Formula, Symmetry, System, Method, Remark, Result, experimental value
rhombohedral C2 Ta1 V2, R-3m, -, PBEsol+DMFT, -, calculated band gap 0.00 eV, -
Sc4C3, I-43d, "-2.4% biaxial strain in the (110) plane, other dimensions held", r2SCAN-L, -, "energy relative to the unstrained cell 15.97 meV/atom; mean in-plane stress, positive in tension -7.748 GPa", -
tetragonal Al1 Ni12 P3, P4/mmm, at 6 GPa, HSE06, -, calculated band gap 0.00 eV, -
tetragonal Cu2 Fe1 Mg1 N1, P4/mmm, -, r2SCAN, -, reflectance at 589 nm 42.49 %; refractive index at 589 nm 2.150; extinction coefficient at 589 nm 2.243; refractive index at 193 nm 1.387; extinction coefficient at 193 nm 1.576, -
body-centered cubic Ar, -, at 4 GPa, HSE06+BSE, -, binding energy of the lowest direct exciton 1.586 eV; energy of the lowest bright exciton 9.247 eV; refractive index at 589 nm with excitons 1.551, "Ar (fcc, Fm-3m) at ambient pressure: exciton binding energy 2.36 eV (Wannier series Rydberg from n>1 states; n=1 exciton deviates, exciton series spectra); Ar (solid, Fm-3m) at ambient pressure: refractive index 1.29 (at 488 nm, 60 K)"
trigonal Mn1 Ni1 O8 Te2, P-3m1, -, rev-vdW-DF2+U+SOC, -, "largest spin moment on one atom 3.131 μB; largest orbital moment on one atom, in size 0.034 μB", -
hexagonal C3 In3 Lu1, P6_3/mmc, -, PBEsol, -, calculated smallest direct gap 0.294 eV, -
monoclinic Fe8 Mn1 Pt3, P2/m, -, r2SCAN, not the ground state; doubtful: it relaxed to a cell whose proportions differ from the given one's by over 8%, net moment 2.39 μB/atom, -
Co, P4132, -3.6% biaxial strain in the (001) plane, PBEsol, -, "density of states within about 0.4 eV of the Fermi level 1.042 states/eV per atom; spin polarisation near the Fermi level -59.05 %; largest spin moment on one atom 1.692 μB; mean in-plane stress, positive in tension -14.42 GPa", "unstrained Co (phase not stated): ordered moment 1.71 μB (for Co, spin moment, 3d plus 4s, neutron diffraction)"
rhombohedral Ag1 Al1 F6, R-3, -, PBEsol, -, volume 12.1 Å³/atom, -
orthorhombic Cu2 O3 Zn1, Cmmm, -, r2SCAN, -, energy of formation -0.74 eV/atom, -
tetragonal Pd5 Si1 V1, P4/mmm, -, r2SCAN, -, net moment 0.23 μB/atom, -
trigonal Mo3 S6 Te2 Ti1, P3m1, -1.6% biaxial strain in the (0001) plane, HSE06+D3(BJ), -, calculated band gap 0.00 eV, -
monoclinic B2 Mn5, C2/c, +1% uniaxial strain along [010], r2SCAN, -, net moment 2.20 μB/atom, -
orthorhombic Al2 O5 Pb2, Immm, -, GW (G₀W₀@PBEsol), -, calculated smallest direct gap 3.590 eV, -
triclinic NaC9H7O7, P-1, -1% uniaxial strain along [001], DD-r2SCANH, -, calculated smallest direct gap 6.309 eV, -
trigonal Co7 Cu1 Nb1 Ta3, P3m1, -, PBEsol, -, density 12.48 g/cm³; mean distance to the nearest neighbour 2.468 Å; lattice constant a 4.734 Å; lattice constant c 7.621 Å; mean distance from the Nb site to its 16 nearest neighbours 2.804 Å, -
orthorhombic Al3 As5 Ga4 Sb2, Imm2, -, r2SCAN, -, volume 24.5 Å³/atom, -
orthorhombic Co1 Fe4 Ni2, Fmm2, +3% biaxial strain in the (001) plane, PBEsol, -, longest distance from Co to its first shell of neighbours 2.492 Å; strain normal to the (001) plane -2.397 %, -
trigonal Hg1 Mg1 S3 Zn1, P3m1, -, PBE0, -, calculated smallest direct gap 2.524 eV, -
triclinic C12H11Cl3CoN6, P-1, at 2 GPa, RS-DDH, -, calculated band gap 4.69 eV, -
triclinic Ge1 O8 Pb5, P-1, on the lattice of SnPb5O8, rev-vdW-DF2, -, median energy of the optical transitions 4.882 eV, -
rhombohedral Ag3 Bi1 Na1 Rb2 Sb1, R3m, -, PBEsol, doubtful, mean electronic relative permittivity 9.436; long-wavelength refractive index (mean over directions) 3.072, -
rhombohedral perovskite LaCuO3, -, +1% biaxial strain in the (0001) plane, MACE-MPA-0 (machine-learned potential), -, volume 12.0 Å³/atom, unstrained LaCuO3 (R-3c): volume 11.54 Å³/atom (diffraction)